Formula & Space group & experiment & Method & Heat of formation [eV per atom] \\
\hline
Zn₇Ag & Fm-3m, no. 225 & - & r²SCAN & 0.03 \\
WOBr4 & I4 & formation enthalpy = -130.1 kcal/mol, or -0.9403 eV/atom (298 K) & r2SCAN+D4 & -1.00 \\
CuSrPH & P4/nmm, no. 129 & - & r²SCAN & -0.66 \\
AgLuO₂ & P6₃/mmc, no. 194 & - & r²SCAN & -2.47 \\
LiLa2FeO6 & R-3 & - & r²SCAN & -2.78 \\
CaHfBr6 & P-31m & - & r2SCAN+D3 & -1.82 \\
Ti3Ir2B2 & Cmmm & - & r²SCAN & -1.01 \\
CsBO₃H₂ & Cmm2, no. 35 & - & r²SCAN & -1.84 \\
CdTiO3 & Pnma & CdTiO3 (R-3): formation enthalpy = -1231 kJ/mol (298 K, Barin's thermochemical tables) & r2SCAN+U & -2.53 \\
antimony oxysulfide & P2₁/m, no. 11 & - & r2SCAN+D4 & -0.65 \\
ZnNH₂F & P2₁2₁2₁, no. 19 & - & r2SCAN+rVV10 & -1.08 \\
ReMoTe₂ & Pm, no. 6 & - & r2SCAN+rVV10 & -0.16 \\
KSbCl₄ & Cmc2₁, no. 36 & - & r2SCAN+rVV10 & -1.48 \\
Al₂BeSiN₄ & I-4, no. 82 & - & HSE & -1.37 \\
ThLa & Fd-3m, no. 227 & - & r2SCAN+rVV10 & 0.04 \\
CuNiLi₂P₂ & P-4m2, no. 115 & - & GGA-PBEsol & -0.40 \\